Calculations on In2AlGaS6 (indium aluminum gallium sulfide) (R3, #146) with DFT (PBE) (remark: doubtful: it includes the strain energy of another functional's geometry) yield a mixing energy relative to InGaS3 and InAlS3 in the R3c structure of 1.100 meV per atom.
With DFT (PBEsol), we obtain for the (010) surface of TiSi2 (Immm) (15.4 Å film) (remark: doubtful: it includes the strain energy of another functional's geometry) a surface energy of 2.1 J/m^2.
Calculations on a neutral C monovacancy (VC) in InTi2C MAX phase (32-atom cell, from the pure elements) with DFT (PBE) (remark: doubtful: it includes the strain energy of another functional's geometry) yield an energy of formation of 3.3 eV.
Calculations on Cl substituting for S in WMo3S2Te6 (P-6m2) (1 in 6) with DFT (PBE) (remark: doubtful: it includes the strain energy of another functional's geometry) yield a substitution energy of 0.8 eV.
Calculations on the (110) L10 FeNi surface (10.5 Å film) with DFT (PBE) yield a N(E) within ~0.2 eV of EF of 0.845 states/eV per atom and a maximum local spin moment of 2.936 μB.
Calculations on the (100) R-niobia surface (C2/m, #12) (12.9 Å film) with DFT-LDA yield an electron affinity χ of 4.7 eV. Measurements on Nb2O5 (phase not stated) find an electron affinity of 4.33 eV.
Calculations on Al2GeSiO7 (Cm, #8) with PBE+D3(BJ) yield a calculated VBM–CBM gap of 3.7 eV.
With DFT (PBE), we obtain for a (001) slab of Fe (iron) (Fm-3m, #225) (3.4 Å film) (remark: doubtful: it includes the strain energy of another functional's geometry) a surface energy of 3.5 J/m^2. When Fe (phase not stated) is measured, the mean surface energy is 1.95 J/m² (crystal-vapor).
Calculations on a (110) slab of Fe-Co-Ni compound Fe2CoNi (P4/mmm, #123) (8.1 Å film) with DFT-LDA yield a N(E) within ~0.2 eV of EF of 0.963 states/eV per atom, a spin polarization near the Fermi level of -58.70 % and a maximum local spin moment of 2.817 μB.
With PET-OMat-S (machine-learned potential), we obtain for the (010) surface of PtNiGe2 (Pmc21) (18.2 Å film) a surface energy of 1.4 J/m^2.
With optB88-vdW, we obtain for romarchite (stannous oxide) a formation energy per atom of -1.5 eV/atom. In the lab, it shows a formation enthalpy of -285.8 kJ/mol (romarchite).
Calculations on Li2ScBiS4 (lithium scandium bismuth sulfide) (C2/m, #12) with MACE-MPA-0 (machine-learned potential) yield an incompressibility of 43 GPa.
Calculations on the (11-20) wurtzite magnesium telluride surface (P63mc, #186) (13.8 Å film) with hybrid DFT (HSE06) yield a calculated VBM–CBM gap of 3.4 eV. In experiments on bulk MgTe (β, wurtzite, P63mc), the band gap is 3.49 eV (direct).
Calculations on a (11-20) slab of InGaZnO4 (IGZO) (R3m, #160) (6.6 Å film) with DFT (PBE) yield an IP of 6.4 eV.
Calculations on Sn incorporated on the Pt sublattice (SnPt) (site 3 of 4) in Pt2PbO4 (platinum lead oxide) (P-1, #2) (1 in 8) with DFT (PBE) yield a N(E) within ~0.4 eV of EF of 0.213 states/eV per atom.
Calculations on a 2D slab of Sb2Se2Te (R-3m, #166) (2 layers) with PBEsol+D3(BJ) yield an electron affinity χ of 4.8 eV.
With SevenNet-l3i5 (machine-learned potential), we obtain for a (100) slab of HfZrTi2N4 (hafnium zirconium titanium nitride) (I4/mmm, #139) (11.0 Å film) a surface energy of 1.4 J/m^2.
Calculations on the (001) AlMoB MAB phase surface (4.6 Å film) with DFT-LDA yield a workfunction of 4.6 eV.
Calculations on SnZn4GeSi2N8 (P1, #1) with DFT (PBEsol) yield a density ρ of 5.712 g/cm^3, a mean nearest-neighbour distance of 1.858 Å, a lattice constant a of 5.180 Å, a cell length b of 5.430 Å, a c-axis lattice parameter of 6.419 Å and an average bond length from Ge to its 4 closest atoms of 1.866 Å.
Calculations on In substituting for Sn (site 2 of 2) in SnGe2 (P3m1) (1 in 8) with DFT (PBEsol) yield a substitution energy of 0.3 eV.
Calculations on WMoN2 (P3m1) with DFT-LDA yield a lattice constant a of 2.818 Å and a c-axis lattice parameter of 11.33 Å.
Calculations on the (001) rock-salt tin(II) selenide surface (Fm-3m, #225) (11.9 Å film) with hybrid DFT (HSE06) yield an IP of 4.2 eV. In experiments on SnSe (orthorhombic (GeS-type, Pnma)), the ionisation energy is 4.92 eV ((100) face, XPS secondary cut-off).
Calculations on As incorporated on the Sn sublattice (AsSn) in SnGe5Si2 (P3m1, #156) (1 in 4) with DFT (PBE) yield a substitution energy of 0.0 eV.
With DFT (PBEsol), we obtain for Ge incorporated on the Al sublattice (GeAl) (site 3 of 3) in In2Al3As5 (indium aluminum arsenide) (R3m, #160) (16.7% Ge) a lattice constant a of 4.167 Å, a c-axis lattice parameter of 50.22 Å, an average distance from the dopant site to its 4 nearest neighbors of 2.487 Å and an atomic volume change ΔΩ/Ω0 of 0.928 %.
Calculations on a sheet of 3R-TaS2 (R3m) (4 layers) with PBE+D3(BJ) yield a workfunction of 5.9 eV. In experiments on TaS2 (P63/mmc), the work function is 5.6 eV.
Calculations on the (10-10) wurtzite aluminum arsenide surface (10.4 Å film) with HSE06@PBE yield a calculated VBM–CBM gap of 2.2 eV. Experiment gives bulk AlAs (F-43m) a band gap of 2.23 eV (4 K).
With optB88-vdW, we obtain for SnGeSb4Te8 (R-3m) a shear modulus (VRH average) of 20.21 GPa, a polycrystalline Young's modulus (Hill) of 49.97 GPa, an elastic tensor component C11 of 70.29 GPa and an elastic tensor component C12 of 17.33 GPa.
With DFT (PBE), we obtain for Sc incorporated on the Mo sublattice (ScMo) in Ti-Mo-Co-Al compound TiMoCoAl5 (P4/mmm, #123) (1 in 4) (remark: doubtful) a lattice constant a of 3.811 Å, a c-axis lattice parameter of 8.394 Å, an average distance from the dopant site to its 12 nearest neighbors of 2.924 Å and an atomic volume change ΔΩ/Ω0 of 3.572 %.
With DFT (PBE), we obtain for a (100) slab of BaPtSi3 (barium platinum silicide) (I4mm, #107) (4.4 Å film) a workfunction of 3.5 eV.
Calculations on ThBiSe (thorium bismuth selenide) (P4/nmm, #129) with DFT (PBEsol) yield a N(E) within ~0.2 eV of EF of 0.503 states/eV per atom.
With DFT (PBEsol), we obtain for a (10-10) slab of ScHfSi (scandium hafnium silicide) (P63/mmc, #194) (4.0 Å film) a calculated VBM–CBM gap of 0.0 eV.
Calculations on YScN2 (C2/m) with DFT (PBEsol) (remark: without LO-TO splitting) yield a highest Γ-point phonon frequency of 610 1/cm.